Simulation summary

formula; symmetry; case; method; remark; result; experimental value
tetragonal Ti4WC4; I4/m, tetragonal; -; GGA-PBEsol; -; bulk modulus 243 GPa; -
monoclinic Mn4As3; C2/m, monoclinic; -; r²SCAN; -; bulk modulus 66 GPa; -
rhombohedral CaTiAs2; R-3m, rhombohedral; -; r²SCAN; -; net magnetic moment 0.00 μB per atom; -
L12 MnPd3; Pm-3m, cubic; -; r²SCAN; -; bulk modulus 162 GPa; -
orthorhombic Cr3B4; Immm, orthorhombic; -; GGA-PBEsol; -; "shear modulus 224 GPa; Young's modulus 544 GPa"; -
Heusler Rh2MnSn; Fm-3m, cubic; -; r²SCAN; -; formation energy -0.60 eV per atom; -
CuMnTeO6; Pc; -; r2SCAN+U; -; "largest atomic moment 2.67 μB; magnetisation 0.25 T; lead of parallel spins over the best other order -3 meV per magnetic atom"; -
orthorhombic Sr3SiS4; Pmmm, orthorhombic; (001) surface plane; r²SCAN; perhaps lowered by a distortion; surface energy 0.78 J/m²; -
tetragonal GaZrN2; P4/mmm, tetragonal; -; r²SCAN; -; "shear modulus 98 GPa; Young's modulus 255 GPa"; -
monoclinic Li3FeIn2O6; C2/m, monoclinic; -; r2SCAN+U; -; "shear modulus 55 GPa; Young's modulus 141 GPa"; -
C15 NaPt2; Fd-3m; (111) surface; r²SCAN; -; surface energy 1.27 J/m²; -
L21 Ru2FeSn; -; -; r²SCAN; -; volume 14.8 Å³ per atom; volume = 14.91 Å³/atom (diffraction)
hexagonal NbCu2; P6/mmm, hexagonal; (0001) surface plane; r²SCAN; -; surface energy 2.42 J/m²; -
rhombohedral Co3Zn2Ge2; R-3m, rhombohedral; (0001) surface plane; r²SCAN; -; surface energy 1.42 J/m²; -
La3Pd2Ge2; Immm; -; r²SCAN; -; "shear modulus 13 GPa; Young's modulus 36 GPa"; -
KBaPS4; Pnma; (011) surface; r²SCAN; -; ionization potential 4.92 eV; -